Computed values

| Compound | Space group | System | Functional | Remark | Result | measured |
|---|---|---|---|---|---|---|
| Rh4Mo(1 1 0) surface | I4/m | 12.8 Å thick film | optB86b-vdW | doubtful: it includes the strain energy of another functional's geometry | surface energy 2.97 J/m2 | - |
| ScInN2 | C2/c | C substituting for N (next to 3 In and 3 Sc), 1 in 16 | r2SCAN+D3(BJ) | - | substitution energy 3.73 eV | - |
| La2GeI2 | R-3m | 2D form, number of layers: 2 | rVV10 | - | mean electron mass 0.25 m_e | - |
| ScMnRh6 | Pmmm | neutral O interstitial, 32-atom cell | PBEsol | - | density of states within about 0.4 eV of the Fermi level 1.026 states/eV per atom; net spin moment of the cell 0.000 μB; largest spin moment on one atom 2.898 μB | - |
| HfNi8 | I4/mmm | - | PBEsol | - | energy of formation -0.19 eV/atom | - |
| rocksalt magnesium selenide | - | substitutional Sn on the Mg site, 1 out of 27 | PBEsol | - | substitution energy 2.03 eV | - |
| Mn5CuS8 | F-43m | neutral S monovacancy (next to 1 Cu and 3 Mn), vs. pure elements, 28 atoms/cell | PBEsol | - | defect formation energy 2.48 eV | - |
| In3GaAs4 | Amm2 | - | r2SCAN | - | theoretical band gap 0.23 eV | In0.75Ga0.25As (alloy, F-43m): band gap = 0.57 eV (12 K, band-to-band photoluminescence peak) |
| BiInAuNi3 | P3m1 | neutral Ni monovacancy (next to 2 Au, 3 Bi, 3 In and 6 Ni), vs. pure elements, 36 atoms/cell | r2SCAN+rVV10 | - | defect formation energy -0.53 eV | - |
| GaAl4Sb3Se3 | Pmm2 | - | PBEsol | - | volume 27.9 Å³/atom | - |
| NbHfLaN3 | P2_1/m | neutral La monovacancy, cell size N_atoms = 24 | r2SCAN | - | mean outward shift of the defect site's first shell of neighbours 0.083 Å; largest shift of a host atom 0.154 Å | - |
| RhLiRb2Br6(11-20) surface | P-3m1 | 7.3 Å thick film | r2SCAN+SOC | doubtful: it includes the strain energy of another functional's geometry | surface energy 0.15 J/m2 | - |
| SrCO3 | P21/m | (010) surface, 10.1 Å film | r2SCAN | - | theoretical smallest direct gap 4.819 eV | - |
| NpAsS(1 0 0) surface | P4/nmm | 3.8 Å thick film | PBEsol | - | surface energy 1.08 J/m2 | - |
| ZnCaAsH(11-20) surface | R-3m | 6.1 Å thick film | r2SCAN | - | surface energy 0.76 J/m2 | - |
| Zn4AuCa5 | P4/mmm | substitutional Sr on the Ca site (site 2 of 3), 10% Sr doping | PBEsol+SOC | - | density of states within about 0.4 eV of the Fermi level 0.673 states/eV per atom | - |
| Sn7In2(10-11) surface | P-31m | 8.5 Å thick film | HSE12s+SOC | - | theoretical band gap 0.00 eV | - |
| MoV2Nb8 | C2/m | - | HSE06 | doubtful: it includes the strain energy of another functional's geometry | energy of formation 0.01 eV/atom | - |
| PtCaH4(0 0 1) surface | Immm | 10.2 Å thick film | PBEsol | - | surface energy 0.22 J/m2 | - |
| Zn2Ba(1 1 0) surface | Imma | 8.4 Å thick film | AM05 | doubtful: it includes the strain energy of another functional's geometry | surface energy 1.04 J/m2 | - |
| baddeleyite-type TiO2 | P21/c | (010) surface, 9.7 Å film | PBEsol | - | mean distance to the nearest neighbour 1.880 Å; distance between the film's outermost nuclei 8.684 Å; shortest distance between two atoms 1.769 Å | - |
| InGa2Sb3 | P3m1 | Sn substituting for Sb (site 3 of 6), 1 in 18 | LDA | - | substitution energy 0.50 eV | - |
| MoW2TaP4(11-20) surface | P-6m2 | 8.1 Å thick film | SOGGA | - | density of states within about 0.2 eV of the Fermi level 0.804 states/eV per atom | - |
| Zn3CaGe2(1 0 0) surface | C2/m | 7.2 Å thick film | HSE12s | doubtful: it includes the strain energy of another functional's geometry | surface energy 0.81 J/m2 | - |